First-principles data

WC predicts that a neutral vacancy on the tantalum sublattice (V_Ta) in TaN [P-3m1, #164] (36-atom supercell) has an electronic density of states near the Fermi level (within about 0.4 eV) of 0.307 states/eV per atom.
BLYP gives a (11-20)-oriented surface of ZrWN2 [P-6m2, #187] (t_film = 7.3 Å) an E_vac − E_F of 2.7 eV.
HSE06 hybrid DFT gives a (11-20)-oriented surface of Pb2SnSSe2 [P3m1, #156] (t_film = 8.6 Å) a CBM depth below vacuum of 3.3 eV.
DFT (PBE) gives a neutral Li interstitial in Ba2ZrNbO6 [P4/mmm] (30-atom cell, from the pure elements) a formation energy of 1.5 eV.
DFT (PBE) predicts that a neutral vacancy on the zinc sublattice (V_Zn) (12-fold site) in γ-Cu5Zn8 (26-atom supercell, Zn-rich conditions) (remark: doubtful) has a formation energy of 0.6 eV.
DFT (PBE) predicts that a (11-20)-oriented surface of MgHgZn2O4 [P3m1, #156] (t_film = 6.7 Å) has a mean distance to the closest neighbouring atom of 1.955 Å, a geometric slab thickness excluding atomic radii of 5.718 Å and a shortest interatomic distance of 1.860 Å.
r2SCAN meta-GGA predicts that a substitutional boron impurity at the carbon site (B_C) (site 1 of 2) in Si4C3Ge [Amm2, #38] (16.7% B-doped) has an electronic density of states near the Fermi level (within about 0.4 eV) of 0.087 states/eV per atom.
DFT-LDA gives Ga4Bi3Sb [I4mm, #107] a volume of 25 A^3/atom.
DFT (PBEsol) gives CrB [Cmcm, #63] a unit cell dimension a of 2.893 Å, a lattice constant b of 7.773 Å, a cell length c of 2.894 Å, a mass per unit volume of 6.410 g/cm³, a mean distance to the closest neighbouring atom of 1.953 Å and a shortest interatomic distance of 1.767 Å. In experiments on it, a = 2.96, b = 7.81, c = 2.94 Å (diffraction, on the paper's own axes) and the density is 6.17 g/cm³ (orthorhombic).
PBE+D3 predicts that a (001)-oriented surface of β-BeO (t_film = 4.0 Å) has a CBM depth below vacuum of 1.9 eV. In experiments on BeO (P63mc), the electron affinity is 1.5 eV.
DFT (PBEsol) predicts that a substitutional antimony impurity at the mercury site (Sb_Hg) in HgZn3S4 [P-4m2, #115] (at a (001) biaxial strain of +1.2% (ordered structure's axes), site fraction 1/4) (remark: doubtful: the moment doesn't fit the electron count, so bands are partly filled on this k-mesh) has a net magnetic moment of the simulation cell (spin only) of 0.773 Bohr magnetons and a maximum local spin moment of 0.138 Bohr magnetons.
LAK predicts that Ti4Nb2C3N3 [Pm] has a formation energy of -1.2 eV atom⁻¹.
DFT-LDA gives a neutral vacancy on the nitrogen sublattice (V_N) in Cu2NF [P-4m2, #115] (32-atom supercell, referenced to the pure elements) (remark: doubtful: it includes the strain energy of another functional's geometry) a formation energy of -0.4 eV.
DFT (PBE) predicts that the (110) surface of zinc-blende InSb [F-43m] (9.4 Å film) has a mean distance to the closest neighbouring atom of 2.858 Å, a geometric slab thickness excluding atomic radii of 7.661 Å and a shortest interatomic distance of 2.846 Å.
DFT (PBEsol) predicts that Sn3Ge3N8 [Pm] (remark: doubtful) has a formation energy of 0.1 eV atom⁻¹.
DFT (PBE) predicts that a (010)-oriented surface of Co2PAs [Pmn21, #31] (t_film = 10.4 Å) has an E_vac − E_F of 4.6 eV.